BiPSe₂I₂ (Pm)
functional: PET-OMat-S+D3(BJ) (machine-learned potential)
lowest optical phonon at the zone centre (negative if imaginary): -51.42 cm⁻¹

Zr₃NbV₄Ge₄ (I4mm)
functional: PET-MAD-S 1.6 (machine-learned potential)
formation energy: -0.69 eV per atom

YTlS2 (R-3m)
functional: DFT-r2SCAN
static dielectric constant: 23.1

MgHfPd₂ (Fm3̄m), +3% equibiaxial strain in (111)
functional: DFT-HSE06
density of states within about 0.2 eV of the Fermi level: 0.454 states/eV per atom
mean Fermi velocity: 7.487 10⁵ m/s
energy relative to the unstrained cell: 17.50 meV/atom
mean in-plane stress, positive in tension: 5.471 GPa

BaAl3Si (I4mm), on the lattice of BaGa3Si
functional: MS0
density of states within about 0.2 eV of the Fermi level: 0.239 states/eV per atom

Ga2AlN3 (I-4m2), at 7.5 GPa
functional: DFT-PBEsol
calculated band gap: 2.66 eV
experiment: Ga2AlN3 (alloy, P63mc): band gap = 4.09 eV (film, photoluminescence peak)

BaCa₃Ir₂Ag₂N₂ (Fmmm)
functional: MACE-MPA-0 (machine-learned potential)
volume: 21.5 Å³ per atom

Ta₂Mo₂CN (Pm)
functional: DFT-PBEsol
volume: 12.8 Å³ per atom

K₃F₂Br (Immm)
functional: DFT-PBEsol
mean electron effective mass: 0.46 electron masses

orthorhombic perovskite lanthanum gallate, +1.5% equibiaxial strain in (001)
functional: CHGNet 0.3.0+D3(BJ) (machine-learned potential)
volume: 12.2 Å³ per atom
experiment: unstrained LaGaO3 (Pnma): volume = 11.74 Å³/atom (diffraction)

NaAgIn2S2Te2 (C2)
functional: DFT-PBEsol
remark: without LO-TO splitting
highest zone-center phonon frequency: 302 cm⁻¹

Bi₂In₂S₅O (P1), -0.75% equibiaxial strain in (010)
functional: DFT-PBEsol
volume: 22.8 Å³ per atom

Mg₂Zn₂S₃Te (Cmmm)
functional: DFT-HSE06
bulk modulus: 76 GPa

ZrNbO₄F (P222₁)
functional: DFT-PBEsol
static dielectric constant: 27.9

GaIn3As4 (P-3m1), +1.5% shear strain between [1-100] and [0001]
functional: DFT-r2SCAN
mean distance to the nearest neighbour: 2.774 Å
shortest distance from In to its first shell of neighbours: 2.825 Å
longest distance from In to its first shell of neighbours: 2.890 Å

TaGaF₆ (Fm3̄m)
functional: DFT-r2SCAN
mean electron effective mass: 3.29 electron masses

PdCuZnAl (P4mm)
functional: DFT-r2SCAN
density of states within about 0.2 eV of the Fermi level: 0.269 states/eV per atom
mean Fermi velocity: 10.26 10⁵ m/s
Drude plasma energy (mean over directions): 7.996 eV
Drude plasma energy (in the basal plane): 8.093 eV
Drude plasma energy (along c): 7.797 eV
resistivity times mean free path, ρλ (mean over directions): 8.656 10⁻¹⁶ Ω m²

Bi₂S₂BrCl (Pmm2)
functional: r2SCAN+D3(BJ)
volume: 29.1 Å³ per atom

Ca2N2H (C2/c)
functional: DFT-PBEsol
density of states within about 0.4 eV of the Fermi level: 0.350 states/eV per atom
highest zone-centre vibration of the computed cell: 1302 cm⁻¹

CsKRb₂Te₂ (P3̄m1)
functional: DFT-r2SCAN
formation energy: -1.18 eV per atom

Mg2AsP7 (P1)
functional: TM
calculated smallest direct gap: 0.598 eV

Na2Ag2SeTe (P-6m2)
functional: DFT-PBEsol
lowest optical phonon at the zone centre (negative if imaginary): -40.73 cm⁻¹

AgNiP (P4/nmm)
functional: DFT-HSE06
calculated band gap: 0.00 eV

barium metaniobate (BaNb₂O₆) (C2/m)
functional: DFT-r2SCAN
mean distance from the Ba site to its 6 nearest neighbours: 2.667 Å

Sc₃Pb (P6₃/mmc)
functional: PET-OMat-S (machine-learned potential)
shear modulus (Hill average): 32.77 GPa
Young's modulus (Hill average): 82.48 GPa
elastic constant C11: 96.07 GPa
elastic constant C12: 40.32 GPa
elastic constant C13: 34.43 GPa
elastic constant C33: 101.4 GPa

Ca₄PAsBr₂ (P2/m)
functional: mBEEF
formation energy: -1.77 eV per atom

VPd (P4/mmm)
functional: DFT-r2SCAN
density of states within about 0.2 eV of the Fermi level: 0.887 states/eV per atom
mean Fermi velocity: 4.062 10⁵ m/s

A15 V3Si (Pm-3n), -1% uniaxial strain along [110]
functional: PET-MAD-S 1.6 (machine-learned potential)
volume: 12.8 Å³ per atom
experiment: unstrained V3Si (Pm-3n): volume = 13.30 Å³/atom (diffraction)

Mg₂Y₃Sc (P4/mmm), -1.5% strain applied along the [100] axis
functional: PET-OMAD-S (machine-learned potential)
lowest optical phonon at the zone centre (negative if imaginary): 79.12 cm⁻¹

ScNiZn₄ (P6̄m2), cell parameters taken from YNiZn₄
functional: SCAN
density of states within about 0.2 eV of the Fermi level: 0.536 states/eV per atom

InGaPSb (R3m), +2.4% uniaxial strain along [0001]
functional: PET-OMat-S (machine-learned potential)
lowest optical phonon at the zone centre (negative if imaginary): 32.43 cm⁻¹

Au₂Cu₃In (P6̄2m)
functional: DFT-r2SCAN
volume: 15.3 Å³ per atom